Within HSE06, tetragonal BiZn₂Ba₂SbF₂ [P4mm] is found to have a volume of 24.9 Å³ per atom.

Within rVV10, SnFBr [P21/m] is found to have a volume of 26.1 Å³ per atom.

ZrCoNiZn [F-43m] (+1% uniaxial strain along [111]) was studied in LDA, where its volume equals 13.1 Å³ per atom.

1T-TiS₂ (uniaxial strain ∥ [112̄0]: +1%) was studied in r²SCAN+D3(BJ), where its volume equals 19.2 Å³ per atom. In the lab, unstrained TiS2 (P-3m1) shows a volume of 19.14 Å³/atom (diffraction).

Within r²SCAN+SOC, NbWRuC3 [Cm] is found to have a volume of 10.5 Å³ per atom.

Within HSE06, cubic IrRh₃ [Pm3̄m] (uniaxial strain ∥ [001]: -3%) is found to have a volume of 13.4 Å³ per atom.

Within vdW-DF2, Ba2SeTe [P4/mmm] is found to have a volume of 43.2 Å³ per atom.

trigonal ZnMg₅O₆ [P3̄m1] ((0001) in-plane biaxial strain of +0.75%) was studied in rigid-ion Morse (force field), where its volume equals 9.5 Å³ per atom.

Within PET-MAD-S 1.6 (machine-learned potential), trigonal Mg₃PbSeTe₃ [P3m1] is found to have a volume of 34.6 Å³ per atom.

Within AM05, Al2PAs [P-4m2] (at 4 GPa) is found to have a volume of 20.6 Å³ per atom.

Within BEEF-vdW, Sr2Ni2Si5Ge [Amm2] is found to have a volume of 17.7 Å³ per atom.

Within PBEsol, monoclinic RuCo₂VTa₂ [C2/m] is found to have a volume of 13.5 Å³ per atom.

rhombohedral Ga₂MgSr [R3m] was studied in r²SCAN+D3(BJ), where its volume equals 25.5 Å³ per atom.

Within OFR2, hexagonal VMoB₄ [P6/mmm] is found to have a volume of 8.2 Å³ per atom.

Within SevenNet-l3i5 (machine-learned potential), rhombohedral ZnMg₄O₅ [R3m] is found to have a volume of 12.3 Å³ per atom.

PbSn3Se4 [Cmmm] was studied in r²SCAN-L, where its volume equals 28.2 Å³ per atom.

4H-SnS₂ [P6₃mc] was studied in rev-vdW-DF2, where its volume equals 23.1 Å³ per atom.

orthorhombic HfGe₂ [Cmcm] ((001) in-plane biaxial strain of +0.75%) was studied in PET-MAD-S 1.6 (machine-learned potential), where its volume equals 17.9 Å³ per atom. As measured, unstrained HfGe2 (Cmcm) has a volume of 18.03 Å³/atom (diffraction).

Within PBEsol, rhombohedral Mg₄SeTe₃ [R3m] ((0001) in-plane biaxial strain of -2.4%) is found to have a volume of 30.6 Å³ per atom.

rhombohedral Al₃In₄Sb₆As [R3m] was studied in HSE06, where its volume equals 31.6 Å³ per atom.

Within LDA, GaAl3N4 [Pm] is found to have a volume of 10.5 Å³ per atom.

Within PBEsol+D3(BJ), B1 CdS (uniaxial strain ∥ [111]: -0.5%) is found to have a volume of 18.9 Å³ per atom. As measured, unstrained CdS (F-43m) has a volume of 24.81 Å³/atom (diffraction).

Within GAM, trigonal Ga₂AsSb [P3m1] (at a pressure of 4 GPa) is found to have a volume of 26.1 Å³ per atom.

cubic In₃Ca [Pm3̄m] was studied in LDA, where its volume equals 23.9 Å³ per atom.